cubic perovskite CaTiO3, at 8 GPa by GGA-PBEsol → lowest ω_opt(Γ) (< 0 if imaginary) -121.6 cm⁻¹
BiSbSe2Te (space group R3m, rhombohedral), -1.2% biaxial strain in the (0001) plane by DFT-LDA → lowest ω_opt(Γ) (< 0 if imaginary) 52.67 cm⁻¹
Ga4Te2SeS (space group P3m1, trigonal) by PBE+D3(BJ) → lowest ω_opt(Γ) (< 0 if imaginary) 22.36 cm⁻¹
TlCl (space group Cmcm, orthorhombic) by GGA-PBEsol → lowest ω_opt(Γ) (< 0 if imaginary) 21.70 cm⁻¹, ε∞ (isotropic average) 5.340, direction-averaged n(0) 2.311 [experiment: TlCl (Pm-3m): electronic permittivity = 5.1 (table mostly at 300 K), refractive index = 2.247 (at 589 nm)]
LiMgAuSn (space group F-43m) by PET-OMat-S (machine-learned potential) → lowest ω_opt(Γ) (< 0 if imaginary) 93.89 cm⁻¹
zinc-blende Si0.5Ge0.5, +1.12% shear strain between [110] and [001] by Tersoff (force field) → lowest ω_opt(Γ) (< 0 if imaginary) 443.5 cm⁻¹
GaSe, free-standing 2D crystal, +1% uniaxial strain along a shortest lattice vector by PET-OMAD-S (machine-learned potential) → lowest ω_opt(Γ) (< 0 if imaginary) 48.66 cm⁻¹
Sb2GaP3 (space group Imm2) by GGA-PBEsol → lowest ω_opt(Γ) (< 0 if imaginary) 66.49 cm⁻¹
MgZnO2 (space group R-3m), -0.5% biaxial strain in the (0001) plane by DFT-LDA → lowest ω_opt(Γ) (< 0 if imaginary) 174.7 cm⁻¹
Ba2ZrSnO6 (space group P4/mmm, tetragonal), +1% biaxial strain in the (001) plane, other dimensions held by rigid-ion Morse (force field) → lowest ω_opt(Γ) (< 0 if imaginary) 93.16 cm⁻¹
ZnSn3O4 (space group P4mm, tetragonal) by MACE-MPA-0+D3(BJ) (machine-learned potential) → lowest ω_opt(Γ) (< 0 if imaginary) 19.19 cm⁻¹
InGaSSe (space group P-6m2, hexagonal), +1.5% biaxial strain in the (0001) plane, other dimensions held by PBE+D3(BJ) → lowest ω_opt(Γ) (< 0 if imaginary) 18.73 cm⁻¹
Fe2PtCo (space group Pmmm) by EAM (force field) → lowest ω_opt(Γ) (< 0 if imaginary) 86.80 cm⁻¹
Si (space group Ia-3, cubic), +2% biaxial strain in the (001) plane, other dimensions held by DFT-LDA → lowest ω_opt(Γ) (< 0 if imaginary) 154.6 cm⁻¹
tetragonal perovskite BaTiO3, -3.6% biaxial strain in the (001) plane by GGA-PBE → lowest ω_opt(Γ) (< 0 if imaginary) 149.9 cm⁻¹, ε∞ (isotropic average) 5.290, direction-averaged n(0) 2.300, refractive index difference ne − no -0.221 [experiment: unstrained BaTiO3 (P4mm): refractive index = 2.4 (average), size of the birefringence = 0.097 (single crystal, at 450 nm); unstrained BaTiO3 (tetragonal perovskite, P4mm): electronic permittivity = 5.3 (single crystal, ellipsometry)]
MgZnAsF (space group P3m1, trigonal) by PBE+D3(BJ)-ATM → lowest ω_opt(Γ) (< 0 if imaginary) -115.5 cm⁻¹